Simulation summary

Calculations on tetragonal Bi2CdSrCs2 (P-4m2) with PBEsol yield a computed lowest direct band-gap energy E_dir of 0.367 eV.
Calculations on rhombohedral Cd7S2Se2Te3 (R3m) with HISS+SOC yield a computed lowest direct band-gap energy E_dir of 0.831 eV.
Calculations on rhombohedral CdMgS2 (R3m) with r2SCANh yield a computed lowest direct band-gap energy E_dir of 3.022 eV.
With r2SCANh, we obtain for monoclinic HgPb2S3 (C2/m) a computed lowest direct band-gap energy E_dir of 1.766 eV.
With ωB97X, we obtain for rhombohedral Te2As2S (R-3m) (P = 1 GPa) a computed lowest direct band-gap energy E_dir of 5.086 eV.
With TASK, we obtain for monoclinic K4H2ClBr (P2/m) (P = 4 GPa) a computed lowest direct band-gap energy E_dir of 6.818 eV.
Calculations on Rb2HgGeSe4 (I-42m) with rSCAN yield a computed lowest direct band-gap energy E_dir of 2.103 eV.
Calculations on Cd2HgZnSe3S (Pmm2) (-2.4% biaxial strain in the (001) plane) with SCAN+rVV10 (remark: doubtful: the cell isn't fully relaxed) yield a computed lowest direct band-gap energy E_dir of 0.456 eV.
Calculations on trigonal ScLi2NaP2 (P-3m1) with DD-RSH-CAM yield a computed lowest direct band-gap energy E_dir of 2.011 eV.
Calculations on tetragonal Ba2OTe (P4/nmm) ([001], [100] shear strain component = +1.5%) with HSE06 yield a computed lowest direct band-gap energy E_dir of 2.645 eV. In experiments on unstrained Ba2OTe (P4/nmm), the optical gap is 3.0 eV (approximate value).
Calculations on trigonal CaSr2O3 (P-3m1) (-1% (0001) biaxial strain) with PBEsol yield a computed lowest direct band-gap energy E_dir of 3.356 eV.
Calculations on AgAuAl2O4 (P-6m2) (at 2.5 GPa) with HSE06 yield a computed lowest direct band-gap energy E_dir of 2.656 eV.
With PBEsol, we obtain for cubic Al3InSb4 (P-43m) (P = 3 GPa) a computed lowest direct band-gap energy E_dir of 0.876 eV.
Calculations on half-Heusler HfPdSn (F-43m) (+2.4% biaxial strain in the (111) plane, other dimensions held) with revM11 yield a computed lowest direct band-gap energy E_dir of 5.653 eV.
Calculations on KBiSe2 (R3m) with r2SCAN yield a computed lowest direct band-gap energy E_dir of 1.774 eV. Experimentally, KBiSe2 (alloy, Fm-3m) has a band gap of 0.84 eV (diffuse reflectance).
Calculations on orthorhombic SnSi3 (Pmmn) (uniaxial strain ε = -4.5% along [010]) with CAM-B3LYP yield a computed lowest direct band-gap energy E_dir of 3.516 eV.